Calculated properties

| formula | space group | system | measured | theory | volume [Å³/atom] |
|---|---|---|---|---|---|
| Mn3AuN | P-4m2, #115 | (110) plane strained biaxially by -1.5% | - | r²SCAN | 12.9 |
| Cu3HgZn | C2/c, #15 | - | - | GGA-PBEsol | 13.5 |
| 2H-carborundum | P63mc, #186 | wurtzite starting geometry | volume 10.34 Å³/atom (diffraction) | r²SCAN | 10.3 |
| Li4ZrS4 | I-42m | - | - | WC | 21.8 |
| ditantalum pentoxide | C2/m, #12 | (010) plane strained biaxially by -2.25% | unstrained Ta2O5 (Pmmm): volume 12.73 Å³/atom (diffraction) | GGA-PBEsol | 17.5 |
| SiGe | P63mc, #186 | - | - | r²SCAN | 21.3 |
| TaNi6Si | P4/mmm, #123 | - | - | r²SCAN | 11.2 |
| Ga8TeSe4S3 | P3m1, #156 | under an applied pressure of 2 GPa | - | r2SCAN+D3(BJ) | 22.7 |
| SbIn3S4Te2 | Cm, #8 | - | - | HSE | 33.1 |
| WHfS2Te2 | P-3m1 | at 3 GPa | - | r2SCAN+D3(BJ) | 21.0 |
| Sr4Ni3P | Pmm2, #25 | - | - | r2SCAN+rVV10 | 25.3 |
| RhNi3Cu4 | I4/mmm, #139 | under an applied pressure of 20 GPa | - | r²SCAN | 10.5 |